Simulation summary

Crystal	Space group	Case	Functional	Remark	Result	observed
LiIr	Pm$\bar{3}$m, #221	-	r2SCAN	-	net magnetic moment μ 0.0 μB per atom	-
La$_5$ThIn$_2$	P4/mmm, #123	-	r2SCAN	-	net magnetic moment μ 0.0 μB per atom	-
Sc$_2$HfReC$_4$	R$\bar{3}$m, #166	-	a learned potential, which relaxed it where DFT didn't	-	MLFF-relaxed volume 11.54 A^3/atom; ML-potential formation energy at its own relaxed geometry -0.477 eV/atom; energy above hull (E$_{hull}$) from relaxation with only a machine learning interatomic potential 201 meV per atom	-
Cs$_2$PtP$_2$	Cmcm, #63	temperature: 300	r2SCAN	-	four-phonon (4ph) share of scattering among the phonons responsible for heat transport at 300 K from the Peierls–Boltzmann equation in r2SCAN 22 %; MFP below which phonons contribute 50% of κ$_{lat}$ at 300 K (r²SCAN, BTE) 5.4 nm	-
LiCaLaIr$_3$	R3m, #160	-	r2SCAN	the magnetic order is undecided	maximum local magnetic moment 0.28 μ_B; saturation magnetization 0.08 T; Fermi-level spin polarization magnitude 38 %; FM stabilisation energy against the most favourable competing order 0.0 meV per magnetic atom	-
bismuth telluroiodide	Pnma, #62	-	r2SCAN+rVV10	-	ΔH$_f$ -0.4 eV/atom	BiTeI (P3m1): formation enthalpy -82.58 kJ/mol (298 K, EMF data of Aliev and Babanly 2008)
Ba$_4$Mg$_3$Sn$_{20}$	R3m, #160	-	r2SCAN	-	lowest optical phonon frequency 12 cm⁻¹; ω$_{max}$(Γ) without LO-TO splitting 271 cm⁻¹; in-phase vibration frequency of Ba and its periodic replicas 36 cm⁻¹	-
PtGeTe$_3$	R3m, #160	-	optB86b-vdW	-	ΔH$_f$ -0.2 eV/atom	-